Calculated properties

At the HSE06@PBE level, a 2D form of NbReS$_4$ shows an electron affinity χ of 4.12 eV.
At the HSE06@PBE level, an orthorhombic GaAl$_2$As$_3$(100) slab in Imm2, #44 (4.1 Å film) shows an electron affinity χ of 3.36 eV.
According to B3LYP+D3(BJ), a delafossite CuGaO$_2$(11$\bar{2}$0) slab in R$\bar{3}$m, #166 (5.9 Å film) has an electron affinity χ of 3.29 eV.
According to HSE06 hybrid DFT, a 2D form of trigonal PtS$_2$ in P$\bar{3}$m1, #164 (1 layer) has an electron affinity χ of 4.35 eV.
At the PBE0@PBE level, a tetragonal YOCl(100) slab in P4/nmm, #129 (3.9 Å film) shows an electron affinity χ of 1.53 eV.
At the DFT-LDA level, a sheet of WMoSe4 in Pmmn (1 layer) shows an electron affinity χ of 3.95 eV.
At the DFT (PBE) level, a monoclinic BiSbSTe$_2$(010) slab in C2/m, #12 (8.4 Å film) shows an electron affinity χ of 4.04 eV.
According to DFT (PBE), a sheet of ε-GaTe in P-6m2 (3 layers) has an electron affinity χ of 4.06 eV.
At the PBE+D3 level, an orthorhombic InGaAlAs$_3$(100) slab in Imm2, #44 (8.2 Å film) shows an electron affinity χ of 4.01 eV.
At the PBE0@PBE level, the (110) surface of Na2HgO2 in I4/mmm (4.9 Å film) shows an electron affinity χ of 2.12 eV.
According to r2SCAN meta-GGA, a 2D form of hexagonal BN in P$\bar{6}$m2, #187 (1 layer) has an electron affinity χ of 0.80 eV. In the lab, BN (cubic, F-43m) shows an electron affinity of -0.3 eV.
According to PBE0@PBE, the (001) surface of SrF2 in Pnma (3.7 Å film) has an electron affinity χ of 1.00 eV.
At the DFT (PBE) level, a rhombohedral LiBiO$_3$(11$\bar{2}$0) slab in R$\bar{3}$c, #167 (10.9 Å film) shows an electron affinity χ of 7.20 eV.
According to HSE06@PBE, an orthorhombic HfZrO$_4$(100) slab in Pmmn, #59 (5.3 Å film) has an electron affinity χ of 1.42 eV.
At the HSE06 hybrid DFT level, a gamma-P$_3$N$_5$(100) slab (5.2 Å film) shows an electron affinity χ of 4.47 eV.
According to DFT (PBE), a zinc-blende CdO(110) slab (7.1 Å film) has an electron affinity χ of 5.06 eV.
At the HSE06 hybrid DFT level, a sheet of Cr2Si2TeS5 (remark: not the ground state; doubtful) shows an electron affinity χ of 4.17 eV.
According to PBE+D3(BJ), a sheet of SnSSe (remark: doubtful) has an electron affinity χ of 5.44 eV.
According to DFT (PBEsol), a trigonal Cd$_2$SeTe(11$\bar{2}$0) slab in P3m1, #156 (8.9 Å film) has an electron affinity χ of 4.07 eV.
According to DFT-LDA, a tetragonal Mg$_5$S$_4$Te(100) slab in I$\bar{4}$m2, #119 (8.3 Å film) has an electron affinity χ of 3.36 eV.
At the r2SCAN meta-GGA level, a tetragonal HfZrS$_4$(100) slab in I$\bar{4}$m2, #119 (7.6 Å film) shows an electron affinity χ of 4.89 eV.
According to HSEsol, a trigonal SnSi$_3$(11$\bar{2}$0) slab in P3m1, #156 (10.0 Å film, hydrogen-capped) has an electron affinity χ of 3.21 eV.
At the r2SCAN meta-GGA level, a 2D form of hexagonal TiS$_2$ in P6$_3$/mmc, #194 (3 layers) shows an electron affinity χ of 6.20 eV.
According to DFT (PBEsol), the (110) surface of C in Fd-3m (3.8 Å film, hydrogen-capped) has an electron affinity χ of 1.07 eV.
According to DFT-LDA, a 2D form of orthorhombic GeS in Pnma, #62 (1 layer) has an electron affinity χ of 3.64 eV. In experiments on GeS (Pnma), the electron affinity is 4.11 eV (photoemission ionisation energy minus band gap).
According to DFT (PBEsol), the (001) surface of rock-salt CsCl in Fm-3m (3.4 Å film) has an electron affinity χ of 1.17 eV.
According to HSE06@PBE, a sheet of β-GaS in P63/mmc (3 layers) has an electron affinity χ of 3.72 eV.
According to DFT (PBEsol), a 2D form of Bi$_4$SSe$_5$ (remark: doubtful) has an electron affinity χ of 5.07 eV.
At the DFT (PBE) level, a rhombohedral InGaAsSb(11$\bar{2}$0) slab in R3m, #160 (8.8 Å film) shows an electron affinity χ of 4.00 eV.
At the r2SCAN meta-GGA level, the (110) surface of rutile TiO2 in P42/mnm (6.5 Å film) shows an electron affinity χ of 5.00 eV. In the lab, TiO2 (rutile, P42/mnm) shows an electron affinity of 4 eV (single crystal, derived from Au barrier height, assuming effective mass 9 m0, Au Schottky barrier).
According to DFT (PBEsol), the (11-20) surface of Ba2PCl in R-3m (6.8 Å film) has an electron affinity χ of 2.40 eV.
At the DFT-LDA level, a sheet of InS shows an electron affinity χ of 4.76 eV.